DFT results

crystal	space group	lab value	functional	remark	result
triclinic Sb12B2O21	P1	-	DFT-HSE06	-	calculated minimum direct band gap 3.39 eV
monoclinic Dy2PbSi2S8	C2/c	-	DFT-r2SCAN	4f levels left out	calculated energy band gap 2.71 eV
orthorhombic CuPt2Li	Pmm2	-	DFT-PBEsol	-	ρ(300 K) for 8 nm × 8 nm wire 8.1 micro-ohm cm
Ba3Cu2(CN2)N2	P-4m2	-	DFT-r2SCAN	-	total magnetic moment per atom 0.00 μ_B/atom
rhombohedral GaO2H	R3m	-	r2SCAN+D4, at 0 K, by one route	-	spontaneous polarization 40.7 μC/cm2
rhombohedral TlLiO2	R-3m	-	DFT-r2SCAN	-	ρ_calc 8.49 g/cm^3; cohesive energy (E_coh) 3.57 eV per atom
GeS	Cmcm	GeS (Pnma): formation enthalpy = -69 kJ/mol (298 K)	r2SCAN+D4	-	E_f -0.28 eV per atom
alpha-MnSe	Fm-3m	volume = 20.66 Å³/atom (diffraction)	HSE06+D3	-	average volume per atom 19.2 A^3/atom